DFT results

Task: estimate the MACE-MPA-0 (machine-learned potential) result for MgCr2Se4 (Fd-3m, no. 227).
Answer: mean atomic volume 22 A^3/atom

Task: estimate the revPBE result for ordered Sn0.5Si0.5O2 (C2, no. 5).
Answer: mean atomic volume 19 A^3/atom

Task: estimate the PET-OMAD-S (machine-learned potential) result for GaH3 (Fd-3m, no. 227).
Answer: mean atomic volume 13 A^3/atom

Task: estimate the revPBE+D3(BJ) result for InGaO3 (R3c, no. 161).
Answer: mean atomic volume 11 A^3/atom
Experimentally, InGaO3 (P63/mmc) has a volume of 11.42 Å³/atom (diffraction).

Task: estimate the MACE-MPA-0 (machine-learned potential) result for CrB4 (Immm, no. 71).
Answer: mean atomic volume 8 A^3/atom
In the lab, it shows a volume of 7.48 Å³/atom (293 K, diffraction).

Q: What does SevenNet-l3i5 (machine-learned potential) give for SbAs3 (R-3m, no. 166)?
A: The mean atomic volume is 25 A^3/atom.

Q: What does DFT-r2SCAN give for Mg2GeO4 (I-42d)?
A: The mean atomic volume is 12 A^3/atom.
As measured, Mg2GeO4 (Fd-3m) has a volume of 10.01 Å³/atom (diffraction).

Q: What does MACE-MPA-0 (machine-learned potential) give for dhcp Al?
A: The mean atomic volume is 16 A^3/atom.
Experimentally, Al (Fm-3m) has a volume of 16.60 Å³/atom (diffraction).